How well do first-principles methods describe CoRe2O8 (P-3m1)?

Net moment: calculated: LDA 0.273 μB/atom; OFR2 0.273 μB/atom; rev-vdW-DF2 0.273 μB/atom; r2SCAN+rVV10 0.273 μB/atom; r2SCAN+U+rVV10 0.273 μB/atom | measured: 0.1818 μB (saturation moment per atom, powder, 2 K, VSM M-H curve to 9 T)
Lattice constant c: calculated: r2SCAN+rVV10 5.888 Å | measured: 6.12 Å (trigonal); 6.12 Å (single crystal, 295 K, single-crystal X-ray diffraction)
Lattice constant a: calculated: r2SCAN+rVV10 5.681 Å | measured: 5.729 Å (trigonal); 5.731 Å (single crystal, 295 K, single-crystal X-ray diffraction)